Simulation summary

Compound & Symmetry & Case & Functional & Remark & Result & measured \\
\hline
RbCrCl3 & P4/mbm & - & r²SCAN+U+rVV10 & - & maximum local moment m$_{max}$ 3.47 μ_B; saturation magnetisation μ_0M_s 0.38 T; energy of the lowest non-ferromagnetic order relative to the ferromagnetic state 7.8 meV per magnetic atom & - \\
SrMnO$_2$ & P3$_1$21, no. 152 & - & r²SCAN+U & - & calculated energy band gap 1.87 eV & - \\
Ba$_2$V$_3$RuAs$_4$ & C2/m, no. 12 & - & r2SCAN & - & volumetric mass density 6.30 g cm⁻³; formation energy ΔE$_{cp}$ relative to the most competing phases 30 meV/atom; crystal binding energy relative to isolated atoms 4.42 eV atom⁻¹; electronic DOS g(E$_F$) 0.35 per eV per atom & - \\
Ta$_5$SnSi$_2$ & I4/mcm, no. 140 & - & r2SCAN & - & formation energy -0.45 eV atom⁻¹ & - \\
β-NaAlO$_2$ & - & - & PBEsol & - & formation energy -2.60 eV atom⁻¹ & formation enthalpy -1133 kJ/mol (298 K) \\
CePO$_4$ & Cmcm, no. 63 & - & r²SCAN+U & the magnetic order is undecided & net spin moment 0.17 μ_B/atom & - \\
TbAuGa & P63/mmc & - & r2SCAN & - & volumetric mass density 11.30 g cm⁻³; formation energy ΔE$_{cp}$ relative to the most competing phases 40 meV/atom; electronic DOS g(E$_F$) 0.41 per eV per atom & - \\
GdLu$_5$Al$_2$C$_2$ & P4/mmm, no. 123 & - & r2SCAN & - & rigidity modulus 77.5 GPa; modulus of elasticity in tension 181 GPa & - \\
ReNF & Pca2$_1$, no. 29 & non-spin-polarized & r2SCAN & - & rigidity modulus 84 GPa; modulus of elasticity in tension 220 GPa & - \\
Pb$_2$Sn$_3$Te$_5$ & R$\bar{3}$m, no. 166 & - & r2SCAN & - & formation energy -0.35 eV atom⁻¹ & - \\
Tl$_2$CuPdCl$_6$ & P2$_1$/m, no. 11 & - & r²SCAN+rVV10 & - & formation energy -0.93 eV atom⁻¹ & - \\
ZnInAlTe4 & I-4 & - & r²SCAN+rVV10 & - & formation energy -0.51 eV atom⁻¹ & - \\
Na$_2$TiO$_3$ & C2/c, no. 15 & - & HSE06 & - & mean atomic volume 13.3 Å³/atom & - \\
Ca$_2$La$_2$Cu$_4$O$_9$ & C2/m, no. 12 & - & r²SCAN+rVV10 & - & maximum local moment m$_{max}$ 0.47 μ_B; saturation magnetisation μ_0M_s 0.00 T; energy of the lowest non-ferromagnetic order relative to the ferromagnetic state -41 meV per magnetic atom & - \\
PdAg$_2$Bi$_3$ & P6$_3$/mcm, no. 193 & - & r2SCAN & - & formation energy -0.04 eV atom⁻¹ & - \\
AlB2-type LuB2 & P6/mmm & no spin & r2SCAN & - & mean atomic volume 11.1 Å³/atom & LuB2 (P6/mmm): volume 11.26 Å³/atom (diffraction) \\